With r2SCAN meta-GGA, we obtain for Ti3Ag5 [Amm2] a density of 8.271 g/cm³, a mean distance to the nearest neighbour of 2.837 Å, a lattice constant a of 4.679 Å, a lattice constant b of 5.700 Å, a lattice constant c of 10.28 Å and a mean distance from Ti to its 12 nearest neighbours of 2.896 Å.
Calculations on B6 Hf2 Si1 [P6/mmm] with r2SCAN meta-GGA yield a density of 8.572 g/cm³, a mean distance to the nearest neighbour of 2.015 Å, a lattice constant a of 5.298 Å, a lattice constant c of 3.586 Å and a mean distance from the Si site to its 12 nearest neighbours of 2.517 Å.
With r2SCAN meta-GGA, we obtain for Cd3Au2Zn [P4/mmm] a density of 11.80 g/cm³, a mean distance to the nearest neighbour of 2.889 Å, a lattice constant a of 3.568 Å, a lattice constant c of 8.807 Å and a mean distance from the Cd site to its 14 nearest neighbours of 3.107 Å.
Calculations on ordered Hg$_{0.25}$Zn$_{0.75}$S [Amm2] with r2SCAN meta-GGA yield a density of 5.174 g/cm³, a mean distance to the nearest neighbour of 2.360 Å, a lattice constant a of 3.887 Å, a lattice constant b of 7.819 Å, a lattice constant c of 11.09 Å and a mean distance from the S site to its 4 nearest neighbours of 2.395 Å.
With r2SCAN meta-GGA, we obtain for monoclinic zirconia a density of 5.770 g/cm³, a mean distance to the nearest neighbour of 2.089 Å, a lattice constant a of 5.156 Å, a lattice constant b of 5.229 Å, a lattice constant c of 5.332 Å and a β of the conventional cell of 99.39 °. As measured, it has a density of 5.65 g/cm³ (monoclinic) and a = 5.148, b = 5.203, c = 5.316 Å (on the paper's own axes).
With r2SCAN meta-GGA, we obtain for As1 Cd1 Ge1 P1 [I2$_{1}$2$_{1}$2$_{1}$] a density of 5.067 g/cm³, a mean distance to the nearest neighbour of 2.429 Å, a lattice constant a of 5.825 Å, a lattice constant b of 5.908 Å, a lattice constant c of 11.08 Å and a mean distance from the Ge site to its 4 nearest neighbours of 2.391 Å.
Calculations on Ba1 Ca1 O6 Ra1 Se1 [F$\bar{4}$3m] with r2SCAN meta-GGA yield a density of 6.798 g/cm³, a mean distance to the nearest neighbour of 2.094 Å, a lattice constant a of 8.268 Å and a mean distance from the Se site to its 6 nearest neighbours of 1.824 Å.
With r2SCAN meta-GGA, we obtain for Mn1 Pb1 Y1 [P6$_{3}$/mmc] a density of 8.147 g/cm³, a mean distance to the nearest neighbour of 2.969 Å, a lattice constant a of 4.852 Å, a lattice constant c of 7.019 Å and a mean distance from the Y site to its 14 nearest neighbours of 3.335 Å.
With HSE06+D3, we obtain for I6 Li2 Te1 [R$\bar{3}$] a density of 4.646 g/cm³, a mean distance to the nearest neighbour of 2.941 Å, a lattice constant a of 7.291 Å, a lattice constant c of 21.03 Å and a mean distance from the Li site to its 3 nearest neighbours of 2.968 Å.
Calculations on ordered Sc$_{0.5}$Al$_{0.5}$N [Cmmm] with HSE06 hybrid DFT yield a density of 3.243 g/cm³, a mean distance to the nearest neighbour of 1.937 Å, a lattice constant a of 7.646 Å, a lattice constant b of 8.166 Å, a lattice constant c of 3.279 Å and a mean distance from Al to its 4 nearest neighbours of 1.911 Å.
With HSE06 hybrid DFT, we obtain for CsSiTe3 [P-1] a density of 4.327 g/cm³, a mean distance to the nearest neighbour of 2.776 Å, a lattice constant a of 7.418 Å, a lattice constant b of 7.985 Å, a lattice constant c of 8.401 Å and a mean distance from the Te site to its first shell of neighbours of 2.595 Å. As measured, CsSiTe3 (monoclinic) has a density of 4.74 g/cm³ (calculated from X-ray cell).
Calculations on ordered Mg$_{0.5}$Zn$_{0.5}$S [Pmmn] with r2SCAN meta-GGA yield a density of 3.784 g/cm³, a mean distance to the nearest neighbour of 2.540 Å, a lattice constant a of 3.629 Å, a lattice constant b of 5.133 Å, a lattice constant c of 7.247 Å and a mean distance from the Zn site to its 6 nearest neighbours of 2.546 Å.
Calculations on aluminum diboride [P6/mmm] with r2SCAN meta-GGA yield a density of 3.182 g/cm³, a mean distance to the nearest neighbour of 1.945 Å, a lattice constant a of 2.993 Å, a lattice constant c of 3.269 Å and a mean distance from Al to its 12 nearest neighbours of 2.379 Å. Experimentally, it has a density of 3.19 g/cm³ (hexagonal, X-ray) and a = 3.003, c = 3.251 Å (hexagonal).
Calculations on Co1 Ge2 Hf2 Zn1 [P3m1] with r2SCAN meta-GGA yield a density of 10.88 g/cm³, a mean distance to the nearest neighbour of 2.531 Å, a lattice constant a of 4.154 Å, a lattice constant c of 6.396 Å and a mean distance from the Zn site to its 7 nearest neighbours of 2.652 Å.
Calculations on Al2PAs [I-42d] with r2SCAN meta-GGA yield a density of 3.068 g/cm³, a mean distance to the nearest neighbour of 2.395 Å, a lattice constant a of 5.574 Å, a lattice constant c of 11.14 Å and a mean distance from the Al site to its 4 nearest neighbours of 2.413 Å.
Calculations on Ge1 La1 Mg1 Pd2 [I$\bar{4}$m2] with r2SCAN meta-GGA yield a density of 7.314 g/cm³, a mean distance to the nearest neighbour of 2.728 Å, a lattice constant a of 4.262 Å, a lattice constant c of 11.22 Å and a mean distance from the Ge site to its 8 nearest neighbours of 2.800 Å.
Calculations on TaMo2CrO6 [R3] with r2SCAN meta-GGA (remark: doubtful) yield a density of 8.046 g/cm³, a mean distance to the nearest neighbour of 2.020 Å, a lattice constant a of 4.850 Å, a lattice constant c of 15.83 Å and a mean distance from the Ta site to its 6 nearest neighbours of 2.119 Å.
With r2SCAN meta-GGA, we obtain for Y4Te3Se4 [C2/m] a density of 5.285 g/cm³, a mean distance to the nearest neighbour of 2.837 Å, a lattice constant a of 7.009 Å, a lattice constant b of 14.02 Å, a lattice constant c of 6.996 Å and a β of the conventional cell of 105.5 °.
With r2SCAN meta-GGA, we obtain for Sn1 Zn1 Zr6 [Pm$\bar{3}$] a density of 7.031 g/cm³, a mean distance to the nearest neighbour of 2.828 Å, a lattice constant a of 5.569 Å and a mean distance from the Zn site to its 12 nearest neighbours of 3.102 Å.
Calculations on Ag1 Sn3 [P4/mmm] with DFT (PBEsol) (remark: doubtful) yield a density of 8.076 g/cm³, a lattice constant a of 3.231 Å and a lattice constant c of 9.138 Å.
With HSE06 hybrid DFT, we obtain for SrO2 [Immm] a density of 4.349 g/cm³, a mean distance to the nearest neighbour of 1.832 Å, a lattice constant a of 4.201 Å, a lattice constant b of 4.444 Å, a lattice constant c of 4.893 Å and a shortest distance from Sr to another atom of 2.555 Å. In the lab, SrO2 (tetragonal, I4/mmm) shows a density of 4.71 g/cm³ (X-ray density).
With r2SCAN meta-GGA, we obtain for C1 Hf3 N2 [P$\bar{6}$2m] a density of 12.97 g/cm³, a mean distance to the nearest neighbour of 2.314 Å, a lattice constant a of 5.433 Å, a lattice constant c of 2.882 Å and a mean distance from the Hf site to its 6 nearest neighbours of 2.314 Å.
With r2SCAN meta-GGA, we obtain for As1 Au1 Ba1 [P$\bar{6}$m2] a density of 8.208 g/cm³, a mean distance to the nearest neighbour of 2.917 Å, a lattice constant a of 4.549 Å, a lattice constant c of 4.619 Å and a mean distance from the Au site to its 3 nearest neighbours of 2.627 Å.
With r²SCAN+rVV10, we obtain for S5 Se1 Ti1 Zr2 [Cm] a density of 3.900 g/cm³, a mean distance to the nearest neighbour of 2.507 Å, a lattice constant a of 13.27 Å, a lattice constant b of 3.616 Å, a lattice constant c of 8.649 Å and a β of the conventional cell of 105.6 °.
With r2SCAN meta-GGA, we obtain for N1 Nb1 Zr2 [P6$_{3}$/mmc] a density of 7.125 g/cm³, a mean distance to the nearest neighbour of 2.481 Å, a lattice constant a of 3.182 Å, a lattice constant c of 15.39 Å and a mean distance from the Nb site to its 12 nearest neighbours of 3.147 Å.
Calculations on ordered AgI$_{0.75}$Br$_{0.25}$ [I$\bar{4}$2m] with r2SCAN meta-GGA yield a density of 5.410 g/cm³, a mean distance to the nearest neighbour of 2.774 Å, a lattice constant a of 6.496 Å, a lattice constant c of 12.98 Å and a mean distance from the I site to its 4 nearest neighbours of 2.838 Å.
With HSE06 hybrid DFT, we obtain for Li3 S3 Sb1 Se1 [Cm] a density of 2.916 g/cm³, a mean distance to the nearest neighbour of 2.396 Å, a lattice constant a of 8.109 Å, a lattice constant b of 8.087 Å, a lattice constant c of 6.831 Å and a β of the conventional cell of 126.1 °.
Calculations on Cu2 K1 Rb1 Se2 [P$\bar{3}$m1] with r2SCAN meta-GGA yield a density of 4.518 g/cm³, a mean distance to the nearest neighbour of 2.762 Å, a lattice constant a of 4.172 Å, a lattice constant c of 9.985 Å and a mean distance from the Cu site to its 3 nearest neighbours of 2.409 Å.
Calculations on In2 Nb1 V5 [I4/mmm] with r2SCAN meta-GGA yield a density of 7.574 g/cm³, a mean distance to the nearest neighbour of 2.678 Å, a lattice constant a of 4.520 Å, a lattice constant c of 12.39 Å, a mean distance from Nb to its 9 nearest neighbours of 2.668 Å and a mean distance from V to its 9 nearest neighbours of 2.719 Å.
With r2SCAN meta-GGA, we obtain for Y2 Zn1 Zr1 [P4mm] a density of 5.436 g/cm³, a mean distance to the nearest neighbour of 3.050 Å, a lattice constant a of 3.466 Å, a lattice constant c of 8.505 Å and a mean distance from the Y site to its first shell of neighbours of 3.473 Å.
With r2SCAN meta-GGA, we obtain for N4 Nb1 Ta2 Ti1 [Pmm2] a density of 11.00 g/cm³, a mean distance to the nearest neighbour of 2.201 Å, a lattice constant a of 2.930 Å, a lattice constant b of 5.667 Å, a lattice constant c of 5.079 Å and a mean distance from the Ti site to its 6 nearest neighbours of 2.202 Å.
With DFT (PBEsol), we obtain for Ge1 Mn2 S4 [I$\bar{4}$2m] a density of 3.584 g/cm³, a mean distance to the nearest neighbour of 2.262 Å, a lattice constant a of 5.264 Å, a lattice constant c of 10.39 Å and a mean distance from the S site to its 3 nearest neighbours of 2.287 Å. Experiment gives Ge1 Mn2 S4 (orthorhombic, Pnma) a density of 3.59 g/cm³ (calculated from X-ray cell).